Task: estimate the r2SCAN result for Li3Al2H8(BH4) [P1].
Answer: E_form -0.24 eV/atom

Q: What does r2SCAN give for NaPbScF6 [C2/c]?
A: The E_form is -3.36 eV/atom.

Q: What does r2SCAN give for KLuGeS4 [P21]?
A: The E_form is -1.41 eV/atom.

Task: estimate the r2SCAN+rVV10 result for K2AgIrCl6 [P-3m1].
Answer: E_form -1.35 eV/atom

Task: estimate the r2SCAN result for CsAs2F7 [P2/c].
Answer: E_form -2.46 eV/atom

Task: estimate the r2SCAN result for Eu3Pd4As4 [Pmmm].
Answer: E_form -1.04 eV/atom

Task: estimate the r2SCAN result for Be2GaAsTe2 [P3m1].
Answer: E_form -0.45 eV/atom

Q: What does r2SCAN give for MgMn2O4 [P4122]?
A: The E_form is -2.36 eV/atom.

Task: estimate the r2SCAN+rVV10 result for CaBiCl2 [R-3m].
Answer: E_form -2.04 eV/atom

Task: estimate the r2SCAN result for NiIn2Te4 [I4/m].
Answer: E_form -0.29 eV/atom

Q: What does PBE give for TiIrP [Pnma]?
A: The E_form is -1.05 eV/atom.

Q: What does r2SCAN give for LaYPd6 [Fm-3m]?
A: The E_form is -0.85 eV/atom.

Q: What does r2SCAN+rVV10 give for BaBiF6 [P1]?
A: The E_form is -3.06 eV/atom.

Q: What does r2SCAN give for LaLuSc2O6 [Pmn21]?
A: The E_form is -3.81 eV/atom.

As measured, KTaO3 (Pm-3m) has a formation enthalpy of -1408 kJ/mol (perovskite, powder, calorimetry).
Task: estimate the r2SCAN result for potassium tantalum oxide (KTaO3) [Pm-3m].
Answer: E_form -2.94 eV/atom

Task: estimate the r2SCAN result for TaNiOs2 [P4/mmm].
Answer: E_form -0.22 eV/atom

Q: What does r2SCAN give for CaMg2TeO6 [R3]?
A: The E_form is -2.38 eV/atom.

In experiments on PtO2 (phase not stated), the formation enthalpy is -134 kJ/mol (298 K).
Task: estimate the r2SCAN result for CaCl2-type platinic oxide.
Answer: E_form -0.62 eV/atom

Q: What does r2SCAN give for SrCaGa2Al2 [P-6m2]?
A: The E_form is -0.44 eV/atom.

Q: What does r2SCAN give for CuHgO2 [I41/a]?
A: The E_form is -0.54 eV/atom.

Q: What does r2SCAN give for Pt5In4Al6 [I4/mmm]?
A: The E_form is -0.81 eV/atom.

Task: estimate the r2SCAN result for SrAgSb [P63/mmc].
Answer: E_form -0.88 eV/atom

Q: What does r2SCAN give for CuBeP [P4/nmm] (no spin)?
A: The E_form is -0.22 eV/atom.

Q: What does PBE give for Hf7O8N4 [P-1]?
A: The E_form is -2.75 eV/atom.